Computed values

cubic LaNi2 (Fd-3m) (at the lattice parameters of ZrNi2) was studied in DFT-PBE, where its magnetic moment per atom equals 0.00 Bohr magnetons per atom.

orthorhombic ZrVPt2Si2 (Pmn2_1) (ferromagnetic configuration) was studied in DFT (LDA), where its magnetic moment per atom equals 0.15 Bohr magnetons per atom.

tetragonal Ni2Tc2O7 (I4_1/amd) was studied in PBE+U, where its magnetic moment per atom equals 0.00 Bohr magnetons per atom.

monoclinic LaYCo4P4 (C2/m) (magnetic moments reversed on every other (110) plane) was studied in WC, where its magnetic moment per atom equals 0.00 Bohr magnetons per atom.

trigonal BeNiO2 (P3m1) was studied in DFT-PBE, where its magnetic moment per atom equals 0.50 Bohr magnetons per atom.

Within DFT-r2SCAN, monoclinic ordered Hf0.5Ti0.5VO4 (Pm) (under biaxial strain of -3% in the (001) plane) is found to have a magnetic moment per atom of 0.17 Bohr magnetons per atom.

Within DFT-PBE, FeIn2S4 (Fd-3m) is found to have a magnetic moment per atom of 0.57 Bohr magnetons per atom.

Within DFT-PBEsol, trigonal Pr2CN2O2 (P-3m1) (+0.75% strain applied along the [11-20] axis) is found to have a magnetic moment per atom of 0.57 Bohr magnetons per atom.

Within LAK, cubic CoFe2O4 (Fd-3m) is found to have a magnetic moment per atom of 1.14 Bohr magnetons per atom. In the lab, CoFe2O4 (Fd-3m) shows a saturation moment per atom of 0.529 μB (inverse spinel, extrapolated to 0 K).

Within DFT-PBE, trigonal EuGeN2 (P3m1) is found to have a magnetic moment per atom of 1.67 Bohr magnetons per atom.

monoclinic MgCd2MnS4 (Pm) (applied [100]–[001] shear of +3.6%) was studied in DFT-PBE, where its magnetic moment per atom equals 0.62 Bohr magnetons per atom.

orthorhombic Fe3NiB2 (Fmm2) (under biaxial strain of +2% in the (001) plane) was studied in DFT-PBEsol, where its magnetic moment per atom equals 0.93 Bohr magnetons per atom.

rhombohedral FeAlO3 (R32) (at a pressure of 4 GPa) was studied in r2SCAN+rVV10, where its magnetic moment per atom equals 0.00 Bohr magnetons per atom. Experiment gives FeAlO3 (orthorhombic, Pna21) at ambient pressure a saturation moment per atom of 0.08 μB (powder, approximate, spontaneous magnetization per Fe).

Within DFT-PBE, tetragonal Y4MnFe3Si4 (P-4m2) is found to have a magnetic moment per atom of 0.24 Bohr magnetons per atom.

Within DFT-PBEsol, CuInV2O6 (P4/mmm) (remark: doubtful) is found to have a magnetic moment per atom of 0.05 Bohr magnetons per atom.

corundum-type Mn2O3 was studied in DFT-PBE, where its magnetic moment per atom equals 0.00 Bohr magnetons per atom.

Fe4N (Pm-3m) (spins ferromagnetic) was studied in WC, where its magnetic moment per atom equals 1.57 Bohr magnetons per atom. In the lab, Fe4N (Pm-3m) shows a saturation moment per atom of 1.78 μB (0 K, absolute saturation).

Within DFT (LDA), V4GaS8 (F-43m) (+2.4% uniaxial strain along [001]) is found to have a magnetic moment per atom of 0.37 Bohr magnetons per atom. Measurements on unstrained V4GaS8 (F-43m) find a saturation moment per atom of 0.062 μB.

Within DFT-r2SCAN, Ti3Ag (Pm-3m) is found to have a magnetic moment per atom of 0.00 Bohr magnetons per atom.

Within DFT (LDA), tetragonal Co3Pt2Ni3 (P4mm) (remark: doubtful) is found to have a magnetic moment per atom of 0.98 Bohr magnetons per atom.

Within DFT-PBEsol, orthorhombic MnFe7 (Cmmm) is found to have a magnetic moment per atom of 1.95 Bohr magnetons per atom.

CoPtNi2Al4 (I4/mmm) was studied in revPBE, where its magnetic moment per atom equals 0.13 Bohr magnetons per atom.

Within DFT-r2SCAN, trigonal RbK2V3O8 (P-3m1) is found to have a magnetic moment per atom of 0.00 Bohr magnetons per atom.

Within vdW-DF, NiPd (R-3m) is found to have a magnetic moment per atom of 0.49 Bohr magnetons per atom.

Within DFT-PBE, hexagonal InVTe2Se2 (P-6m2) is found to have a magnetic moment per atom of 0.20 Bohr magnetons per atom.

Within DFT-r2SCAN, orthorhombic RbMnInF6 (Imma) is found to have a magnetic moment per atom of 0.00 Bohr magnetons per atom.

rhombohedral MgNiFe4O8 (R3m) (under biaxial strain of -2.4% in the (0001) plane) was studied in DFT-PBEsol (remark: not the ground state; doubtful: a reported test of magnetic order or of stability may not show what is said of it), where its magnetic moment per atom equals 0.66 Bohr magnetons per atom. In the lab, MgNiFe4O8 (alloy, Fd-3m) shows a saturation moment per atom of 0.2132 μB (nanostructure, 5 K, SQUID saturation magnetization).

cubic Fe6ZnO8 (Fm-3m) was studied in DFT-r2SCAN, where its magnetic moment per atom equals 1.47 Bohr magnetons per atom.

Within rSCAN, cubic K2NaMoF6 (Fm-3m) is found to have a magnetic moment per atom of 0.30 Bohr magnetons per atom.

Within DFT (LDA), tetragonal Ca2TiMnO6 (P4/mmm) (at a pressure of 8 GPa) (remark: not the ground state) is found to have a magnetic moment per atom of 0.30 Bohr magnetons per atom.

Within DFT (LDA), tetragonal Mn3Co3Pt2 (P4mm) (under biaxial strain of +1% in the (001) plane) (remark: not the ground state) is found to have a magnetic moment per atom of 2.01 Bohr magnetons per atom.

cubic HoPtSb (F-43m) was studied in DFT-PBEsol, where its magnetic moment per atom equals 1.26 Bohr magnetons per atom.